{"formula": "monoclinic Ta3MoN4", "sg": "#10", "case": "(110) face, 7.5 Å film", "xc": "DFT-PBEsol", "surface formation energy [J m-2]": 2.47}
{"formula": "cubic VMnCoSi", "sg": "#216", "case": "(110) face, 5.9 Å film", "xc": "vdW-DF", "net magnetization [μB/atom]": 0.08}
{"formula": "tetragonal SrCa3Ag4", "sg": "#123", "xc": "DFT-PBEsol", "volume [A^3/atom]": 25.2}
{"formula": "monoclinic Y6ScGaN8", "sg": "#10", "xc": "r²SCAN+D3(BJ)-ATM", "calculated widest DOS gap near the Fermi level E_F [eV]": 0.727, "calculated HOMO-LUMO gap [eV]": 0.727}
{"formula": "tetragonal MgNi4P2", "sg": "#136", "case": "cadmium atom occupying a magnesium lattice site (Cd_Mg), 1 in 4", "xc": "DFT (LDA)", "remark": "doubtful: it includes the strain energy of another functional's geometry", "ΔE_sub [eV]": 1.77}
{"formula": "Cd3ZnS4", "sg": "R3m", "case": "(11-20) surface, 4.0 Å film", "xc": "BEEF-vdW", "electron affinity [eV]": 4.06}
{"formula": "tetragonal V8N", "sg": "#136", "case": "(100) face, 12.9 Å film", "xc": "DFT-HSE06", "DOS within ~0.2 eV of E_F [states/eV per atom]": 0.717}
{"formula": "trigonal Cd3S2Te", "sg": "#156", "xc": "Stillinger-Weber (force field)", "volume [A^3/atom]": 27.6}
{"formula": "InAl3BAs5", "sg": "R3m", "case": "Pb substituting for In, 1 in 4", "xc": "DFT-r2SCAN", "a-axis length [angstrom]": 3.967, "unit-cell edge length c [angstrom]": 49.31, "mean dopant-site bond length (CN = 4) [angstrom]": 2.704, "change in cell volume per atom [%]": 0.898}
{"formula": "rhombohedral YBiO3", "sg": "#148", "xc": "DFT-PBEsol", "calculated minimum direct energy gap [eV]": 2.514, "experiment": "YBiO3 (defective fluorite-type cubic, Fm-3m): smallest direct gap 3.6 eV (film, spectroscopic ellipsometry and optical transmission)"}
{"formula": "monoclinic Nb6C5", "case": "silver atom occupying a niobium lattice site (Ag_Nb) (site 2 of 2), 1 in 18", "xc": "r²SCAN+SOC", "remark": "doubtful: it includes the strain energy of another functional's geometry", "ΔE_sub [eV]": 4.58}
{"formula": "triclinic Sc13Cu11B2O26", "sg": "#1", "case": "far pair", "xc": "DFT-r2SCAN", "remark": "doubtful: the cells may differ in a second way, such as a distortion that only some of them made, so their differences needn't come from the stated change", "pair interaction energy E_int (negative values indicate attraction) [eV]": -3.748}
{"formula": "hexagonal InAl2C", "sg": "#194", "case": "(10-10) face, 5.4 Å film", "xc": "DFT-PBEsol", "work function φ [eV]": 4.07}
{"formula": "tetragonal Ti6RhCu", "sg": "#139", "xc": "DFT-r2SCAN", "calculated VBM–CBM gap [eV]": 0.00}
{"formula": "Nb2WTiO8", "sg": "Cmmm", "case": "(010) surface, 3.4 Å film", "xc": "DFT-PBEsol", "DOS within ~0.2 eV of E_F [states/eV per atom]": 0.722}
{"formula": "orthorhombic Sc2S3", "sg": "#70", "case": "(001) face, 21.8 Å film", "xc": "DFT-HSE06", "calculated VBM–CBM gap [eV]": 2.14, "experiment": "bulk Sc2S3 (Fddd): band gap 2.53 eV (powder, diffuse reflection spectroscopy)"}
{"formula": "rhombohedral In3Ga3AlP7", "sg": "#160", "xc": "DFT-PBEsol", "remark": "doubtful: it relaxed to a cell whose proportions differ from the given one's by over 8%", "calculated widest DOS gap near the Fermi level E_F [eV]": 0.915, "calculated HOMO-LUMO gap [eV]": 0.915}
{"formula": "tetragonal CaIr4Zn8", "sg": "#139", "case": "neutral missing zinc atom (v_Zn) (next to 1 Ca, 4 Ir and 5 Zn), 26-atom cell", "xc": "DFT-PBEsol", "DOS within ~0.4 eV of E_F [states/eV per atom]": 0.423}
{"formula": "orthorhombic Sn2S3Te", "sg": "#26", "case": "nanosheet, 2 layers", "xc": "DFT-r2SCAN", "calculated VBM–CBM gap [eV]": 0.00}
{"formula": "tetragonal AgCuGa4", "sg": "#123", "xc": "MACE-MPA-0 (machine-learned potential)", "remark": "without LO-TO splitting", "highest phonon wavenumber at q = 0 (without LO–TO splitting) [cm-1]": 182}
{"formula": "cubic Ti3AlC", "sg": "#221", "xc": "DFT-r2SCAN", "DOS within ~0.4 eV of E_F [states/eV per atom]": 0.647}
{"formula": "rhombohedral LiSnAs", "sg": "#166", "xc": "DFT-r2SCAN", "formation enthalpy [eV/atom]": -0.44}
{"formula": "tetragonal YMnFeSi2", "sg": "#119", "xc": "mBEEF", "DOS within ~0.2 eV of E_F [states/eV per atom]": 0.312, "spin polarization near E_F [%]": 12.53, "largest local spin magnetic moment μ_spin [Bohr magnetons]": 2.990}
{"formula": "tetragonal ZrRhCuSi2", "sg": "#119", "case": "(100) face, 7.5 Å film", "xc": "DFT-PBEsol", "work function φ [eV]": 4.49}